HISS gives half-Heusler CoNbGe a computed lowest direct bandgap of 2.177 eV. hybrid DFT (HSE06) predicts that GaIn4As5 (100) [I-4m2] (slab thickness = 4.2 Å) has a computed lowest direct bandgap of 1.810 eV. When In0.8Ga0.2As (alloy, zinc blende, F-43m) is measured, the band gap is 0.55 eV (film, 77 K, photoluminescence). hybrid DFT (HSE06) predicts that Sn3CdSe4 [R-3m] has a computed lowest direct bandgap of 0.146 eV. hybrid DFT (HSE06) gives the (100) surface of Ge5Si [P21/m] (13.8 Å film, hydrogen-capped) a computed lowest direct bandgap of 1.617 eV and a surface formation energy with respect to the bulk and H2 molecules of 0.426 J/m^2. HSEsol gives a (010) slab of AlAg2F5 (film thickness ~14 Å, plane indexed on the ordered lattice, Cl replacing the outermost F atoms) a computed lowest direct bandgap of 2.604 eV. DFT (r2SCAN) predicts that Ti2Al2BaO8 (10-11) [P-3] (slab thickness = 4.1 Å) has a computed lowest direct bandgap of 4.702 eV. HISS gives the (001) surface of alpha-sodium trioxovanadate(V) (slab thickness = 11.1 Å) a computed lowest direct bandgap of 5.492 eV. As measured, bulk NaVO3 (C2/c) has a band gap of 3.1 eV (powder, 295 K, diffuse reflectance). HSEsol gives a (100) slab of CaRbSb (ca. 11 Å thick, outermost calcium exchanged for magnesium) a computed lowest direct bandgap of 1.539 eV. sX-LDA predicts that AlIn4P4Sb (11-20) [Cm] (slab thickness = 8.4 Å) has a computed lowest direct bandgap of 1.452 eV. HSEsol predicts that the (110) surface of LaNbO4 [Cmc21] (7.6 Å film) has a computed lowest direct bandgap of 4.958 eV. As measured, bulk LaNbO4 (monoclinic fergusonite, C2/c) has a band gap of 4.35 eV (powder, UV-vis diffuse reflectance). hybrid DFT (HSE06) predicts that CdPb3SSe3 (010) [Cm] (slab thickness = 4.2 Å) has a computed lowest direct bandgap of 2.571 eV. hybrid DFT (HSE06) predicts that the (100) surface of TlInF3 [I4/mmm] (8.6 Å film) has a computed lowest direct bandgap of 3.934 eV. DFT-LDA gives Ba2GeO2Te2 (110) [P21/m] (slab thickness = 9.3 Å) a computed lowest direct bandgap of 0.841 eV. hybrid DFT (HSE06) predicts that the (11-20) surface of KAcSeTe [R3m] (4.6 Å film) has a computed lowest direct bandgap of 3.181 eV. DFT (r2SCAN) gives CsC2N5 (001) [C2/c] (slab thickness = 9.0 Å) a computed lowest direct bandgap of 4.840 eV. DFT (PBEsol) predicts that germanium-III (100) (H-capped slab of thickness 5.9 Å) has a computed lowest direct bandgap of 1.286 eV. hybrid DFT (HSE06) gives Al2In3P4As (010) [Imm2] (slab thickness = 8.1 Å) a computed lowest direct bandgap of 2.078 eV. WC gives calcium nitride hydride (110) [Fd-3m] (slab thickness = 8.8 Å) a computed lowest direct bandgap of 1.044 eV. hybrid DFT (HSE06) predicts that AlZnAsSe [R3m] has a computed lowest direct bandgap of 2.383 eV. HISS gives Ag2Cs3Cl3Br2 [I4/mmm] a computed lowest direct bandgap of 4.515 eV and a harmonic mean of the directional hole effective masses of 0.862 m₀. hybrid DFT (HSE06) predicts that MgB2C2 (001) [Pnnm] (slab thickness = 8.3 Å) has a computed lowest direct bandgap of 2.172 eV. HISS predicts that CdMgO2 (001) [Pmmn] (slab thickness = 12.8 Å) has a computed lowest direct bandgap of 2.700 eV. hybrid DFT (HSE06) predicts that Sn2Pb5S7 (010) [P-1] (slab thickness = 13.0 Å) has a computed lowest direct bandgap of 1.393 eV. hybrid DFT (HSE06) gives Ga2InAs2Sb (010) [Cm] (slab thickness = 6.3 Å) a computed lowest direct bandgap of 1.274 eV.